{"formula": "LiAsF6", "sg": "R-3", "case": "on the lattice of LiPF6", "xc": "HSE06@PBE", "calculated band gap E_g [eV]": 7.9}
{"formula": "potassium hexafluoroarsenate", "sg": "R-3, no. 148", "xc": "DFT-PBE", "remark": "doubtful", "volume [Å³ per atom]": 18, "observed": "KAsF6 (R-3m): volume = 14.11 Å³/atom (diffraction)"}
{"formula": "LiRuP", "sg": "P-62m, no. 189", "xc": "PET-OMat-S (machine-learned potential)", "single-crystal elastic constant C44 [GPa]": 77.15, "ν_H": 0.279, "polycrystalline longitudinal sound velocity [km s⁻¹]": 6.150, "aggregate shear-wave velocity V_S [km s⁻¹]": 3.407, "Debye temperature from elastic constants [K]": 483.7}
{"formula": "Zn6S5Te", "sg": "P3m1, no. 156", "xc": "MACE-MPA-0 (machine-learned potential)", "volume [Å³ per atom]": 22}
{"formula": "HfZrTaSe6", "case": "sheet", "xc": "DFT-PBEsol", "remark": "doubtful", "DOS within ~0.2 eV of E_F [states/eV per atom]": 0.422}
{"formula": "C7Si3", "sg": "R3m", "xc": "DFT-r2SCAN", "remark": "doubtful: it includes the strain energy of another functional's geometry", "formation enthalpy [eV atom⁻¹]": 0.3}
{"formula": "gallium selenide", "case": "sheet", "xc": "HSE06@PBE", "calculated lowest direct band-gap energy E_dir [eV]": 2.891}
{"formula": "Lu2Si3O9", "sg": "P63/mcm", "xc": "MACE-MPA-0 (machine-learned potential)", "remark": "without LO-TO splitting", "top zone-centre optical mode [1/cm]": 1058}
{"formula": "KSr2AsI2", "sg": "P-6m2, no. 187", "case": "lattice fixed to that of RbSr2AsI2", "xc": "DFT-PBEsol", "calculated lowest direct band-gap energy E_dir [eV]": 0.873}
{"formula": "CoCl2", "sg": "C2/m", "xc": "rVV10", "K_0 [GPa]": 29, "observed": "CoCl2 (R-3m): bulk modulus = 22.9 GPa"}
{"formula": "zirconium titanate", "sg": "C2/m, no. 12", "case": "-1% biaxial strain parallel to (001)", "xc": "DFT-PBE", "distance from Ti to its farthest first-shell neighbor [angstrom]": 2.007, "ε_⊥ (normal to the (001) plane) [%]": 1.027}
{"formula": "GaPb3", "sg": "Fm-3m", "xc": "PET-OMat-S (machine-learned potential)", "lowest optical-branch frequency at the BZ center (negative for an imaginary mode) [1/cm]": 51.01}
{"formula": "WC-type niobium nitride", "case": "+1% biaxial strain parallel to (0001)", "xc": "DFT-PBE", "a-axis length [angstrom]": 2.989, "unit-cell edge length c [angstrom]": 2.871, "ρ_calc [g/cm3]": 7.990, "average nearest-neighbor distance ⟨d_NN⟩ [angstrom]": 2.245, "shortest center-to-vertex distance in the Nb coordination polyhedron [angstrom]": 2.245, "distance from Nb to its farthest first-shell neighbor [angstrom]": 2.245, "observed": "unstrained NbN (WC type, P-6m2): a = 2.95, c = 2.772 Å (N-deficient, NbN0.80-NbN0.90); unstrained NbN (phase not stated): density = 8470 kg/m³"}
{"formula": "FePtPdNi", "sg": "Pmmm, no. 47", "case": "-1.5% biaxial strain parallel to (010)", "xc": "DFT-PBE", "magnetic moment per atom [Bohr magnetons per atom]": 1.2}
{"formula": "hydrophilite (calcium chloride)", "case": "+2.4% biaxial strain parallel to (010)", "xc": "DFT-PBE", "distance from Cl to its farthest first-shell neighbor [angstrom]": 2.784, "ε_⊥ (normal to the (010) plane) [%]": -3.643}
{"formula": "gallium arsenide", "xc": "DFT (LDA)", "formation enthalpy [eV atom⁻¹]": -0.3, "observed": "formation enthalpy = -74 kJ/mol (zincblende)"}